{"formula": "HfTi2NbN4", "sg": "C2/m", "xc": "PBEsol", "unit-cell parameter a [Å]": 10.13, "lattice parameter b [Å]": 3.051, "length of lattice vector c [Å]": 5.340, "ρ [g/cm³]": 8.645, "avg. NN distance rNN [Å]": 2.117, "conventional-cell β [°]": 100.2}
{"formula": "cubic palladium", "sg": "Fm-3m, no. 225", "xc": "PBE", "density of states within about 0.2 eV of the Fermi energy [states/eV per atom]": 2.261, "mean magnitude of the group velocity on the Fermi surface [10⁵ m/s]": 2.750}
{"formula": "Ge3Si3N8", "sg": "Pm", "case": "Ce substituting for Si (site 2 of 3), 1 in 6", "xc": "SevenNet-l3i5+D3(BJ) (machine-learned potential)", "energy of substitution [eV]": 2.59}
{"formula": "cubic Ba2RuSnO6", "sg": "Fm-3m, no. 225", "xc": "PBE", "formation energy per atom [eV atom⁻¹]": -1.91}
{"formula": "trigonal ordered Ge0.75Si0.25", "sg": "P3m1, no. 156", "case": "neutral Si vacancy, 36-atom supercell, Ge-rich conditions", "xc": "LDA", "remark": "doubtful: it includes the strain energy of another functional's geometry", "E_form [eV]": 2.41}
{"formula": "monoclinic Zr2Ti2GaAl3", "sg": "P2/m, no. 10", "xc": "AM05", "remark": "doubtful: it includes the strain energy of another functional's geometry", "energy of mixing ΔE_mix (reference states: Ti4GaAl3 and Zr4GaAl3, both in space group Pmmm) [meV per atom]": 35.96}
{"formula": "monoclinic ordered Si2.5Ge0.5N4", "sg": "Pm, no. 6", "xc": "r2SCAN", "unit-cell parameter a [Å]": 7.659, "lattice parameter b [Å]": 2.934, "length of lattice vector c [Å]": 7.684, "conventional-cell β [°]": 119.8}
{"formula": "(11-20) trigonal ordered InAs0.5Sb0.5 surface", "sg": "P3m1, no. 156", "case": "thickness t = 6.7 Å", "xc": "PBEsol", "calculated energy gap [eV]": 0.69, "experiment": "InAs0.5Sb0.5 (alloy, zinc blende, F-43m): band gap = 0.11 eV (film, 5 K, magneto-infrared transmission)"}
{"formula": "(100) monoclinic Hf4PtCd surface", "sg": "C2/m, no. 12", "case": "thickness t = 22.6 Å", "xc": "r2SCAN", "density of states within about 0.2 eV of the Fermi energy [states/eV per atom]": 0.850}
{"formula": "Mg2CdHg2S2Te3", "sg": "Cm", "xc": "HSE03", "calculated energy gap [eV]": 1.16}
{"formula": "monoclinic RbAuBr3", "sg": "C2/m, no. 12", "xc": "SevenNet-0+D3(BJ) (machine-learned potential)", "formation energy per atom [eV atom⁻¹]": -1.06}
{"formula": "trigonal Mg2CdZnO4", "sg": "P3m1, no. 156", "case": "neutral Li interstitial, 32-atom supercell, referenced to the pure elements", "xc": "MACE-MPA-0 (machine-learned potential)", "E_form [eV]": -0.70}
{"formula": "PdNiGe2", "sg": "Pmc21", "case": "(010) surface, 12.0 Å film", "xc": "MACE-MPA-0 (machine-learned potential)", "surface formation energy [J/m2]": 1.31}
{"formula": "(11-20) γ-molybdenum monocarbide surface", "case": "thickness t = 5.8 Å", "xc": "PBEsol", "density of states within about 0.2 eV of the Fermi energy [states/eV per atom]": 0.564}
{"formula": "(010) orthorhombic NbW surface", "sg": "Cmme, no. 67", "case": "thickness t = 9.1 Å", "xc": "PBE", "density of states within about 0.2 eV of the Fermi energy [states/eV per atom]": 0.932}
{"formula": "hexagonal YNiAl", "sg": "P-62m, no. 189", "xc": "r2SCAN", "density of states within about 0.2 eV of the Fermi energy [states/eV per atom]": 0.717}
{"formula": "(11-20) rhombohedral ordered In0.2Ga0.8Sb surface", "sg": "R3m, no. 160", "case": "thickness t = 6.7 Å", "xc": "PBE", "calculated min. direct gap [eV]": 0.536}
{"formula": "orthorhombic tantalum pentoxide", "sg": "Cmmm, no. 65", "xc": "PBE", "formation energy per atom [eV atom⁻¹]": -2.84, "experiment": "Ta2O5 (β, orthorhombic): formation enthalpy = -2045.3 kJ/mol, or -3.0283 eV/atom"}
{"formula": "monoclinic Al4Ga2NP2As3", "sg": "Cm, no. 8", "xc": "r²SCAN+D3(BJ)", "remark": "doubtful: it includes the strain energy of another functional's geometry", "formation energy per atom [eV atom⁻¹]": -0.54}
{"formula": "cubic ordered Na2Se0.25S0.75", "sg": "Pm-3m, no. 221", "xc": "PBEsol", "me* [mₑ]": 0.27}
{"formula": "WMo2", "case": "(001) thin film, roughly 13 Å in thickness, a {110} face of the cubic parent, outermost molybdenum substituted with ruthenium", "xc": "LDA", "electron work function [eV]": 5.03}
{"formula": "orthorhombic MgZnSiO4", "sg": "Imma, no. 74", "case": "Au substitutional on Mg, on 1 of 4 sublattice sites", "xc": "PBEsol", "remark": "doubtful: the moment doesn't fit the electron count, so bands are partly filled on this k-mesh", "net μ_spin per cell [μB]": 0.574, "largest single-site spin moment (m_max) [μB]": 0.222}
{"formula": "(11-20) trigonal Ga3PAs2 surface", "sg": "P3m1, no. 156", "case": "thickness t = 3.9 Å", "xc": "r²SCAN+D3(BJ)", "remark": "doubtful: it includes the strain energy of another functional's geometry", "surface formation energy [J/m2]": 0.73}
{"formula": "(100) α-cadmium sulfate surface", "sg": "Pmn21, no. 31", "case": "thickness t = 6.5 Å", "xc": "LDA", "remark": "doubtful: it includes the strain energy of another functional's geometry", "surface formation energy [J/m2]": 0.55}